Computed values

| formula | space group | system | theory | remark | result | measured |
|---|---|---|---|---|---|---|
| Sc4TlAl | P-6m2 | (0001) surface | DFT-PBEsol | - | surface energy γ 1.40 J/m2 | - |
| Ti2SnO6 | P-31m | F-on-O substitution | a hydrogen-like model (on r²SCAN's band mass) | a hydrogen-like estimate | HSE06 depth of the defect's deepest level from the nearer band edge 0.01 eV; dopant donor level below the CBM (HSE06) 0.01 eV | - |
| OsNb15N20 | Cm | - | DFT (r2SCAN) | - | net magnetic moment μ 0.00 μ_B/atom | - |
| Dy2NiSb4 | P-4m2 | - | r²SCAN+rVV10 | - | enthalpy of formation -0.86 eV/atom | - |
| Ag3SbS4 | Pmn2_1 | - | HSEsol | - | net magnetic moment μ 0.00 μ_B/atom | - |
| AgBe2AlTe4 | I-4 | - | r²SCAN+rVV10 | - | net magnetic moment μ 0.00 μ_B/atom | - |
| GaAl3As4 | I-43m | - | hybrid DFT (HSE06) | - | calculated Eg^dir 2.08 eV | Ga0.25Al0.75As (alloy, F-43m): smallest direct gap = 2.42 eV (300 K, Schottky barrier photoresponse) |
| YIn | R3m | no spin | DFT (r2SCAN) | - | calculated density 6.34 g/cm3; cohesive energy 3.81 eV/atom; electronic DOS g(EF) 0.76 per eV per atom | - |
| LuMoO4 | P-1 | - | DFT (r2SCAN) | - | shear elastic modulus 60 GPa; modulus of elasticity in tension 152 GPa | - |
| La2PdCu5 | P21/m | - | DFT (r2SCAN) | - | calculated band gap 0.00 eV | - |
| strontium aluminate | P2_1 | - | DD-RSH-CAM with spin-orbit coupling | - | calculated band gap 8.29 eV | band gap = 6.5 eV |
| Hg2SiO4 | Pbcn | - | r²SCAN+D4 | - | net magnetic moment μ 0.00 μ_B/atom | - |
| Cs2AlHF4 | P4/mmm | - | DFT (r2SCAN) | - | enthalpy of formation -2.85 eV/atom | - |
| fcc Ir | Fm-3m | (111) surface | DFT (r2SCAN) | - | r2SCAN-calculated oxygen adsorption energy ΔE_O 0.65 eV; r2SCAN-calculated nitrogen adsorption energy ΔE_N -0.20 eV; nitrogen adsorption energy minus oxygen adsorption energy with the r2SCAN meta-GGA functional -0.854 eV | - |
| Ca7Ta32VO88 | P312 | - | DFT (r2SCAN) | - | enthalpy of formation -3.18 eV/atom | - |
| Hg3BeTe4 | P-43m | - | DFT (r2SCAN) | - | atomic volume 31.8 Å^3/atom | - |